Computed values

formula; symmetry; case; method; remark; result; experimental value
rhombohedral ScGa₂AlO₆; R3; -0.75% biaxial strain parallel to (0001); PBEsol; -; volume 9.8 Å³/atom; -
monoclinic Al₄PAs₃; Cm; -2.25% biaxial strain parallel to (001); PBEsol; -; "longest distance from As to its first shell of neighbours 2.449 Å; strain normal to the (001) plane 1.868 %"; -
In₃GaTe₂Se₂; -; two-dimensional (2D) nanosheet, uniaxial ΔL/L_0 = -2% along the in-plane direction orthogonal to a shortest lattice vector; PBEsol; doubtful; electron affinity 4.35 eV; -
cubic CdZnGa₄O₈; F4̄3m; in the unit cell of CdZnAl₄O₈; PBEsol; -; computed band gap 2.50 eV; -
trigonal PbSi₃C₂Ge₂; P3m1; at 15 gigapascals; GFN1-xTB (tight binding); -; density of states within about 0.2 eV of the Fermi level 0.209 states/eV per atom; -
rhombohedral Si₂GeSn; R3m; -; HSE06; -; computed band gap 0.50 eV; -
tetragonal Sr₂HfRuO₆; I4/m; -; SevenNet-l3i5 (machine-learned potential); -; lowest optical phonon at the zone centre (negative if imaginary) -46.05 cm⁻¹; -
LiGeTaO5; C2/c; +2.4% uniaxial strain along [010]; PBEsol; doubtful; electron effective mass 1.04 m_e; -
rhombohedral Ni₃Pd₃In₂; R3m; at 3 gigapascals; r2SCAN; -; "lattice constant a 4.312 Å; lattice constant c 21.24 Å; density 10.56 g/cm³; mean distance to the nearest neighbour 2.549 Å; mean distance from the Pd site to its 8 nearest neighbours 2.690 Å"; -
In3PAsSb; Cm; +1.5% uniaxial strain along [100]; r2SCAN; -; volume 29.8 Å³/atom; -
tetragonal NiGaZn₂; P4/mmm; -; PBE; -; density of states within about 0.2 eV of the Fermi level 0.389 states/eV per atom; -
CaTiO2Te; P4/mmm; -; PBE; doubtful; "mean electronic relative permittivity 12.03; long-wavelength refractive index (mean over directions) 3.468"; -
cubic CaMnO₃; -; at 5 gigapascals; r2SCAN; -; "lattice constant a 3.699 Å; density 4.694 g/cm³; mean distance to the nearest neighbour 2.002 Å; shortest distance from Mn to its first shell of neighbours 1.849 Å; longest distance from Mn to its first shell of neighbours 1.849 Å; change in volume -2.304 %"; -
trigonal Si₆GeC₅; P31m; -1.5% strain applied along the [112̄0] axis; PBE0@PBE; -; computed band gap 2.76 eV; -
VAg3; Pm-3m; -0.5% uniaxial strain along [111]; PBE; -; "lattice constant a 4.132 Å; density 8.819 g/cm³; mean distance to the nearest neighbour 2.915 Å; shortest distance from Ag to its first shell of neighbours 2.915 Å; longest distance from Ag to its first shell of neighbours 2.928 Å; mean transverse strain 0.148 %"; -
PbZrO3; P4mm; on the lattice of PbTiO3; LDA; -; hole mass (harmonic mean over directions) 0.423 m_e; -
TaTiNb2Cu4; P4mm; at 8 GPa; vdW-DF2; -; density of states within about 0.2 eV of the Fermi level 0.927 states/eV per atom; -
rhombohedral NiAgCu₂; R3̄m; -; PBEsol; -; magnetic moment 0.04 μB/atom; -
CuAl2-type Fe₂B; -; -; PBE; -; magnetic moment 1.22 μB/atom; saturation moment per atom 1.27 μB (CuAl2 type)
tetragonal BaSrTi₂O₆; P4/mmm; +1.5% strain applied along the [001] axis; GW (G0W0 from PBE); -; computed smallest direct gap 3.329 eV; BaSrTi2O6 (alloy, Pm-3m): smallest direct gap 3.96 eV (film, optical transmittance)
orthorhombic Pb₃HfTi₂O₉; Cmmm; -; PBEsol; doubtful; hole mass (harmonic mean over directions) 0.452 m_e; -
trigonal GaSc₂N₃; P3m1; -; PBEsol0; -; computed smallest direct gap 3.932 eV; -
trigonal LiNbO₃; -; -; MACE-MPA-0 (machine-learned potential); -; volume 11.2 Å³/atom; volume 10.62 Å³/atom (300 K, diffraction)
orthorhombic VTa₃Si₄; Pmm2; -; PBE; -; density of states within about 0.2 eV of the Fermi level 0.419 states/eV per atom; -